Computed values

crystal; space group; case; functional; remark; result; experiment
indium nitride; No. 194; -; rev-vdW-DF2; -; volume 13.5 Å³ per atom; InN (P63mc): volume = 15.39 Å³/atom (diffraction)
carbon; No. 227; +4.5% strain along the [001] axis, no transverse cell relaxation; PBE; without LO-TO splitting; highest zone-center phonon 1244 cm⁻¹; unstrained C (diamond, Fd-3m): highest zone-centre phonon = 1332 cm⁻¹ (single crystal, Raman)